Simulation summary

TaReS3Se in P3m1
functional: PBE+D3(BJ)
electronic density of states near the Fermi level (within about 0.4 eV): 0.635 states/eV per atom
spin polarisation near the Fermi level: 5.37 %
largest single-site spin moment (m_max): 0.206 μB

CuGaS2 in No. 156
functional: DFT-r2SCAN
electronic density of states near the Fermi level (within about 0.2 eV): 0.077 states/eV per atom

MgZn2S2Se in P3m1
functional: GW (G₀W₀@PBE)
computed minimum direct energy gap: 2.583 eV

wurtzite InAs
functional: r²SCAN+SOC
bulk elastic modulus: 57 GPa
lab value: InAs (F-43m): bulk modulus 61 GPa

wurtzite BN
functional: DFT (LDA)
formation energy from the elements: -1.59 eV/atom
lab value: formation enthalpy -262 kJ/mol (w-BN (wurtzitic), 298 K, derived from measured w-BN to h-BN transformation enthalpy, differential scanning calorimetry)

HgMnS2 in No. 156, constrained to the CdMnS2 lattice
functional: DFT-PBE
largest single-site spin moment (m_max): 4.241 μB

BaHgO2 in No. 166, +0.8% strain applied along the [1-100] axis
functional: DFT (LDA)
strain energy per atom: 0.162 meV/atom
uniaxial stress σ (positive in tension): 0.305 GPa

ZnSn5Se6 in No. 35
functional: PET-MAD-S 1.6 (machine-learned potential)
lowest Γ-point phonon frequency excluding acoustic modes (imaginary reported as negative): -46.62 cm⁻¹

ZrSiC2 in No. 8, -3% strain applied along the [001] axis
functional: DFT-PBE
strain energy per atom: 11.50 meV/atom
uniaxial stress σ (positive in tension): -9.884 GPa

MoAg in No. 65
functional: DFT-PBEsol
bulk elastic modulus: 195 GPa

Pt2IrNiSi4 in Pm, +3% uniaxial strain along [001], other dimensions held
functional: PET-MAD-S 1.6 (machine-learned potential)
strain energy per atom: 10.07 meV/atom
uniaxial stress σ (positive in tension): 7.374 GPa

BiSbS3 in Cm
functional: PBE+D3(BJ)
formation energy from the elements: -0.40 eV/atom

Na2MnSnTe4 in No. 8, applied [010]–[100] shear of +3.6%
functional: DFT-PBE
average nearest-neighbor distance ⟨d_NN⟩: 2.931 Å
minimum distance from Te to its nearest neighbors: 2.789 Å
maximum first-shell bond length around tellurium: 3.496 Å

TaMoS2Se2 in P-6m2
functional: PBE+D3(BJ)
a: 3.289 Å
lattice parameter c: 12.30 Å
mass density: 7.188 g/cc
average nearest-neighbor distance ⟨d_NN⟩: 2.496 Å

HfSi4C5 in No. 156
functional: DFT-PBE
remark: doubtful: it includes the strain energy of another functional's geometry
formation energy from the elements: -0.12 eV/atom

MoSSe in P-6m2, -0.75% biaxial strain in the (0001) plane
functional: GFN1-xTB (tight binding)
remark: doubtful: it relaxed to a cell whose proportions differ from the given one's by over 8%
lowest Γ-point phonon frequency excluding acoustic modes (imaginary reported as negative): 19.62 cm⁻¹

ordered InP0.375As0.625 in No. 6, ordered Pm structure with 33% unlike-atom pairs
functional: DFT-HSE06
computed minimum direct energy gap: 0.701 eV

Sc2GaAlS6 in No. 8
functional: SevenNet-l3i5+D3(BJ) (machine-learned potential)
formation energy from the elements: -1.43 eV/atom

Sr2BiTaO6 in No. 87
functional: MACE-MPA-0 (machine-learned potential)
remark: without LO-TO splitting
ω_max(Γ): 731 cm⁻¹

TiMg in Pm-3m
functional: DFT-PBEsol
electronic density of states near the Fermi level (within about 0.2 eV): 0.831 states/eV per atom
average v_F: 2.164 10⁵ m/s
E − E(CuPt-type): 85.71 meV/atom

Co in Fm-3m, -1% uniaxial strain along [110]
functional: EAM (force field)
atomic volume: 11.3 Å³/atom
lab value: unstrained Co (Fm-3m): volume 11.13 Å³/atom (291 K, diffraction)

HfSi3C2Ge2 in No. 156
functional: rev-vdW-DF2
mass density: 5.953 g/cc
average nearest-neighbor distance ⟨d_NN⟩: 2.167 Å
a: 3.095 Å
lattice parameter c: 29.05 Å
average first-shell bond length around the Hf site: 2.903 Å

MnFe2Ni3 in No. 12, -2% strain applied along the [100] axis
functional: MEAM (force field)
strain energy per atom: 2.827 meV/atom
uniaxial stress σ (positive in tension): -3.895 GPa

CsTlF3 in No. 225
functional: DFT-r2SCAN
electron effective mass m*: 0.65 m₀